Simulation summary

- GdYAl2O6 (P21/m): r2SCAN shear modulus 124 GPa, Young's modulus 309 GPa
- monoclinic PbGeTe₃ (P2₁/c): r²SCAN+rVV10 formation energy -0.2 eV per atom
- tetragonal hafnium oxysulfide (P4/nmm): PBE shear modulus 90 GPa, Young's modulus 231 GPa
- cubic Ba₂GaUO₆ (Fm3̄m): r²SCAN+U formation energy -3.2 eV per atom
- orthorhombic CsAuAs (Cmce): r2SCAN net magnetic moment 0.0 μB per atom
- trigonal NiCoSe₂ (P3̄m1), j: 1.1, double counting: fixed, kelvin: 600: PBEsol+DMFT at 600 K with J = 1.1 eV and a fixed double counting, paramagnetic paramagnet's gap by DMFT 0.0 eV, mass enhancement by DMFT 2.4, electronic heat capacity coefficient γ by DMFT, per formula unit 21.2 mJ/(mol K²), paramagnet's largest lasting local moment along one axis by DMFT 1.0 μB, largest instantaneous local moment along one axis by DMFT 1.71 μB
- orthorhombic Sr₃BiO₃Br₃ (Pmm2): HSEsol calculated least direct gap 3.48 eV, density 5.26 g/cm³, energy above competing phases 206 meV/atom
- BaCoO2 (P3121): r²SCAN+U+rVV10 volume 17 Å³ per atom [experimental value: volume 16.62 Å³/atom (diffraction)]
- SrCrSb (P4/nmm): r²SCAN+rVV10 largest atomic moment 3.92 μB, magnetisation 0.00 T, lead of parallel spins over the best other order -341 meV per magnetic atom
- monoclinic iron titanium trioxide (Cc): r²SCANh calculated least direct gap 1.68 eV, density 4.89 g/cm³ [experimental value: FeTiO3 (ilmenite, R-3): density 4.72 g/cm³ (from specific gravity)]
- Ca3GdMg4 (Im-3m): PBE density 2.57 g/cm³, energy above competing phases 3 meV/atom, cohesive energy 2.02 eV/atom, states at Fermi level 0.57 per eV per atom
- LuCu2ScS4 (Pmc21), start: r²SCAN: GW (G0W0 from r²SCAN) calculated band gap 1.8 eV
- rhombohedral SnP₂S₆ (R3): optB86b-vdW net magnetic moment 0.0 μB per atom
- trigonal Fe₃Cr₅S₁₂ (P3̄): r2SCAN density 3.85 g/cm³, energy above competing phases 41 meV/atom, cohesive energy 4.17 eV/atom
- monoclinic iron(IV) fluoride (P2₁/c), element: Fe: PBEsol+U+V (U and V by linear response) largest moment of an atom by PBEsol+U+V 3.08 μB
- cubic Li₂MgPb (Fm3̄m): r²SCAN+rVV10 bulk modulus 34 GPa